DFT results

* rhombohedral ordered W<sub>0.5</sub>Mo<sub>0.5</sub>CrC<sub>2</sub> (R-3m): DFT-r2SCAN shear modulus 155 GPa, E-modulus 397 GPa
* monoclinic Mg<sub>5</sub>MnV<sub>2</sub>O<sub>8</sub> (Pm): r2SCAN+U maximum local magnetic moment 4.20 μ_B, magnetization 0.00 T, energy of the lowest non-ferromagnetic order relative to the ferromagnetic state -159 meV per magnetic atom
* monoclinic AgZnGaSe<sub>3</sub> (Cm): r2SCAN+rVV10 net spin moment 0.0 μB/atom
* ZnV2O6 (P-3): r2SCAN+U net spin moment 0.0 μB/atom
* cementite-type Co<sub>3</sub>C: DFT-r2SCAN bulk modulus B<sub>0</sub> 248 GPa; vs lab value: bulk modulus = 237 GPa (synchrotron XRD in a diamond anvil cell)
* trigonal Cu<sub>3</sub>Ga<sub>2</sub>Sb<sub>3</sub> (P3): r2SCAN+rVV10 mass per unit volume 6.63 g cm⁻³, E<sub>hull</sub> (compound itself excluded from the hull) 31 meV/atom, cohesive energy (E<sub>coh</sub>) 3.43 eV/atom, total density of states (TDOS) at E<sub>F</sub> 0.20 per eV per atom
* Sc2Ti7Mo3N15 (C2/m), no spin: DFT-r2SCAN mass per unit volume 5.60 g cm⁻³, cohesive energy (E<sub>coh</sub>) 6.31 eV/atom, total density of states (TDOS) at E<sub>F</sub> 0.178 per eV per atom
* tetragonal Sr<sub>4</sub>PbTe<sub>5</sub> (I4/m): r2SCAN+rVV10 net spin moment 0.0 μB/atom